1. SiOF₂ (space group Pnna): r2SCAN+rVV10 average volume per atom 16.1 Å3/atom
2. ammonium tribromostannate(II) (space group P2₁): r2SCAN+rVV10 average volume per atom 19.0 Å3/atom
3. rubidium strontium titanium bromide (RbSrTiBr₆) (space group Cc): r2SCAN+U+rVV10 average volume per atom 31.4 Å3/atom
4. thallium palladium protactinium sulfide (TlPdPaS₃) (space group Cmcm): r2SCAN+rVV10 average volume per atom 23.1 Å3/atom
5. Li₄FeNbPo₂O₁₂ (space group P1): r2SCAN meta-GGA average volume per atom 10.8 Å3/atom
6. Cs2AgSbBr6 double perovskite (space group Fm-3m): r2SCAN+rVV10 average volume per atom 34.5 Å3/atom
7. copper barium tin sulfide (space group C2): r2SCAN meta-GGA average volume per atom 24.2 Å3/atom
8. LiSb(BO₃)₂ (space group P2₁/c): r2SCAN meta-GGA average volume per atom 9.8 Å3/atom
9. scandium silver silicide (Sc₅Ag₄Si₆) (space group Immm): r2SCAN meta-GGA average volume per atom 17.6 Å3/atom
10. TlPbFe2I8 (space group P1): r2SCAN+U+rVV10 average volume per atom 41.7 Å3/atom
11. Ni9AlSb2 (space group P4/mmm): r2SCAN meta-GGA average volume per atom 12.0 Å3/atom
12. PHSeS (space group P1): r2SCAN+rVV10 average volume per atom 19.5 Å3/atom
13. strontium magnesium rhenium nitride (Sr₂MgReN₄) (space group P2₁/m): r2SCAN meta-GGA average volume per atom 15.2 Å3/atom
14. cobalt chromium protactinium oxide (CoCrPaO₆) (space group P1̄): r2SCAN+U average volume per atom 12.3 Å3/atom
15. Y6BiAs2S3 (space group C2/m): r2SCAN meta-GGA average volume per atom 24.0 Å3/atom
16. CaCo2GeAs (space group I4mm): r2SCAN meta-GGA average volume per atom 16.1 Å3/atom
17. strontium nickel iridium germanide (Sr₂NiIrGe₂) (space group Ibam): r2SCAN+rVV10 average volume per atom 24.2 Å3/atom
18. calcium yttrium copper telluride (CaYCuTe₃) (space group Cmcm): r2SCAN+rVV10 average volume per atom 28.1 Å3/atom
19. TlNdP₂S₇ (space group P2₁/c): r2SCAN+rVV10 average volume per atom 24.2 Å3/atom
20. LaIrSn intermetallic (space group P6̄2m): r2SCAN meta-GGA average volume per atom 23.1 Å3/atom
21. SrCo₂AsN (space group Cmcm): r2SCAN meta-GGA average volume per atom 14.8 Å3/atom
22. EuNi2PH (space group Cmcm): r2SCAN meta-GGA average volume per atom 12.7 Å3/atom
23. cubic lanthanum oxide fluoride (space group F4̄3m): r2SCAN meta-GGA average volume per atom 15.8 Å3/atom [experiment: LaOF (R-3m): volume 15.96 Å³/atom (diffraction)]
24. La12MgSi5 (space group Immm): r2SCAN meta-GGA average volume per atom 31.2 Å3/atom
25. Rb₂RhBr₂Cl₄ (space group I4/mmm): r2SCAN+rVV10 average volume per atom 27.1 Å3/atom
26. ZrNbW intermetallic (space group Imma): r2SCAN meta-GGA average volume per atom 19.3 Å3/atom
27. Pt₈Cu₂Ga intermetallic (space group C2/m): r2SCAN meta-GGA average volume per atom 14.6 Å3/atom
28. LaTiRh intermetallic (space group P4/nmm): r2SCAN meta-GGA average volume per atom 22.1 Å3/atom
29. LaInSnBi intermetallic (space group Pmmm): r2SCAN+rVV10 average volume per atom 28.3 Å3/atom
30. silver copper palladium fluoride (AgCu₂PdF₈) (space group C2/m): r2SCAN+U average volume per atom 12.9 Å3/atom
31. VRh5Pt6 (space group Immm): r2SCAN meta-GGA average volume per atom 14.4 Å3/atom
32. Sc3Cu2Al7 (space group R-3m): r2SCAN meta-GGA average volume per atom 16.8 Å3/atom